[GGA-PBEsol] AuCaSb (P6_3mc): crystal density = 8.37 g/cm^3, total density of states (TDOS) at EF = 0.03 per eV per atom
[GGA-PBE] TiNi4Zn (Amm2): E_f = -0.35 eV atom⁻¹
[GGA-PBE] Bi9Ca2Cu2Pr7 (P-3) (remark: 4f moments left out): net spin moment = 0.00 μ_B/atom
[GGA-PBE] F5LuZn (P2/c): crystal density = 5.99 g/cm^3, decomposition energy (negative if stable) = 64 meV/atom, energy of cohesion = 4.80 eV atom⁻¹
[r2SCAN+rVV10] Mn2N3P (P3_1): E_f = -0.71 eV atom⁻¹
[HSE] KSrP (F-43m): calculated smallest direct gap = 2.24 eV
[r²SCAN] TiNi2Rh (P4/mmm): E_f = -0.56 eV atom⁻¹
[r²SCAN] Ag2LiO4V (I-42m): net spin moment = 0.00 μ_B/atom
[r2SCAN+U] Na4FeO2F3 (P21/m): volume per atom = 11.4 Å³/atom
[r²SCAN] C4LiV4 (I4/m): net spin moment = 0.00 μ_B/atom
[r2SCAN+U+rVV10] Co3CrI8 (C2/c): volume per atom = 31.8 Å³/atom
[r²SCAN] AsNiSb (Pmn2_1): bulk modulus = 109 GPa
[r²SCAN] Co3Ge (P6_3/mmc) (remark: the magnetic order is undecided): net spin moment = 1.09 μ_B/atom
[r²SCAN] H4TiV (P4/mmm): highest magnetic moment on any atom = 1.34 μ_B, saturation magnetic polarisation Js = 0.49 T, absolute spin polarisation at the Fermi level = 4 %, magnetic energy difference ΔE = E_other − EFM (lowest-energy other order) = 50 meV per magnetic atom
[r2SCAN+D4] Br3C2NS2 (P-1): E_f = 0.21 eV atom⁻¹
[r²SCAN] Ca2Al2(B2O5)(BO3)2 (P-1): crystal density = 3.19 g/cm^3, decomposition energy (negative if stable) = 27 meV/atom, energy of cohesion = 6.55 eV atom⁻¹
[r²SCAN] Na4O3Zn (P-1): crystal density = 3.00 g/cm^3, decomposition energy (negative if stable) = 20 meV/atom, energy of cohesion = 3.25 eV atom⁻¹
[HSE] AsHMgO4 (P2_1/c): calculated smallest direct gap = 4.56 eV
[HSE] F6IrK2Li (Fm-3m): calculated energy band gap = 4.60 eV
[r2SCAN+rVV10] Br5CsK4 (Pmmn): volume per atom = 37.4 Å³/atom
[r2SCAN+U+rVV10] TiMoBr2Cl4 (C2/m): E_f = -1.46 eV atom⁻¹
[r2SCAN+rVV10] I4Na2Pd (P4/m): E_f = -0.86 eV atom⁻¹
[GGA-PBE] Cu8Rb3S6 (C2/m): volume per atom = 19.8 Å³/atom [experiment: volume 19.62 Å³/atom (diffraction)]
[r²SCAN] LaS4Y3 (I4/mmm): net spin moment = 0.00 μ_B/atom